According to DFT-LDA, dhcp Al [P63/mmc] (at 1.5 GPa) has a volume of 15.7 Å³/atom. When Al (Fm-3m) at ambient pressure is measured, the volume is 16.60 Å³/atom (diffraction).